Simulation summary

CrCu$_{2}$ intermetallic in I4/mmm
functional: PBEsol+SOC
net magnetic moment: 0.00 μB per atom

FeCu7 in I4/mmm, on the lattice of FePd7
functional: PBEsol+SOC
net magnetic moment: 0.40 μB per atom

Fe7Sn7F34 in C2/m, on the lattice of Fe7Pb7F34
functional: LDA+U
net magnetic moment: 0.71 μB per atom

NiSeO$_{3}$ in Pnma, under biaxial strain of -4.5% in the (001) plane, other dimensions fixed
functional: DFT (PBEsol)
remark: not the ground state
net magnetic moment: 0.40 μB per atom

MgLa2MnO6 in R-3
functional: PBEsol+SOC
net magnetic moment: 0.30 μB per atom

Fe₂PtNiN in P4/mmm, at 15 GPa
functional: r2SCAN meta-GGA
net magnetic moment: 1.30 μB per atom

Ti$_{3}$GeO in Pm$\bar{3}$m
functional: r2SCAN+SOC
net magnetic moment: 0.58 μB per atom

paramontroseite VO$_{2}$, +1% uniaxial deformation along [001]
functional: DFT (PBEsol)
net magnetic moment: 0.33 μB per atom

MnCo$_{4}$In$_{3}$ intermetallic in R$\bar{3}$m, ε$_{biax}$ = +1% in the (0001) plane
functional: r2SCAN meta-GGA
net magnetic moment: 0.96 μB per atom

iron cobalt silicide (FeCoSi) in P6$_{3}$/mmc
functional: r2SCAN meta-GGA
net magnetic moment: 1.09 μB per atom

FeIr$_{6}$Cu intermetallic in P4/mmm, -3.6% uniaxial deformation along [110]
functional: rVV10
net magnetic moment: 0.36 μB per atom

vanadium nickel sulfide (V$_{3}$NiS$_{6}$) in R$\bar{3}$
functional: HSE06 hybrid DFT
remark: doubtful
net magnetic moment: 0.30 μB per atom

CaMnRuSi2 in I-4m2, spins parallel
functional: HISS
net magnetic moment: 0.61 μB per atom

Fe2Ni in Cmcm
functional: DFT-LDA
net magnetic moment: 1.57 μB per atom

cobalt gallium germanide (Co$_{2}$GaGe) in Fm$\bar{3}$m
functional: HSE06 hybrid DFT
net magnetic moment: 0.46 μB per atom

calcium nickel oxide (Ca$_{2}$NiO$_{4}$) in I4/mmm, ferromagnetic
functional: mBEEF
net magnetic moment: 0.00 μB per atom

FePd$_{3}$Ni$_{4}$ intermetallic in I4/mmm
functional: WC
net magnetic moment: 0.82 μB per atom

CoNi intermetallic in R$\bar{3}$m
functional: HSE06 hybrid DFT
net magnetic moment: 1.49 μB per atom
measured: CoNi (alloy, Fm-3m): saturation moment per atom 1.235 μB (magnetic induction)

TiCoPtZn intermetallic in F$\bar{4}$3m, at the lattice parameters of TiCoNiZn
functional: r2SCAN+SOC
net magnetic moment: 0.25 μB per atom

Al$_{2}$Co$_{7}$Ni intermetallic in P3m1, under 20 GPa
functional: r2SCAN meta-GGA
net magnetic moment: 1.12 μB per atom

WCoFe$_{6}$ intermetallic in Fmmm
functional: OFR2
net magnetic moment: 0.99 μB per atom

B1 TbTe
functional: DFT (PBEsol)
remark: doubtful: the cells may be in different spin or electronic states, so their differences needn't come from the stated change
net magnetic moment: 2.81 μB per atom

Fe$_{2}$Ca$_{3}$O$_{5}$F$_{2}$ in I4/mmm
functional: HSE06 hybrid DFT
net magnetic moment: 0.83 μB per atom

calcium ruthenium lead oxide (CaRuPb$_{2}$O$_{6}$) in R3, R3 ordering, 71% unlike pairs
functional: HISS
net magnetic moment: 0.20 μB per atom

UCo5Si3 in P4/mmm
functional: DFT (PBEsol)
remark: doubtful
net magnetic moment: 0.16 μB per atom

HfMn$_{3}$Ga$_{8}$ intermetallic in P3m1, under 3 GPa
functional: WC
net magnetic moment: 0.83 μB per atom

molybdenum manganese iridium germanide (MoMnIrGe) in F$\bar{4}$3m
functional: DFT (PBEsol)
remark: doubtful
net magnetic moment: 0.53 μB per atom

hafnium tantalum chromium carbide (HfTa$_{2}$CrC$_{3}$) in R3m, at the lattice parameters of HfTa$_{2}$NbC$_{3}$
functional: BEEF-vdW
net magnetic moment: 0.27 μB per atom

Pb2CoWO6 in C2/m
functional: r2SCAN meta-GGA
net magnetic moment: 0.30 μB per atom

gadolinium molybdenum oxide (Gd$_{2}$MoO$_{2}$) in I4/mmm, at the lattice parameters of Gd$_{2}$BiO$_{2}$
functional: DFT (PBEsol)
net magnetic moment: 3.55 μB per atom

copper zirconium fluoride (CuZrF$_{6}$) in R$\bar{3}$
functional: HSE06 hybrid DFT
net magnetic moment: 0.12 μB per atom

ordered ScZr$_{0.5}$Ti$_{0.5}$Co$_{2}$ in P4/mmm, ε$_{biax}$ = +3.6% in the (100) plane
functional: DFT-LDA
net magnetic moment: 0.22 μB per atom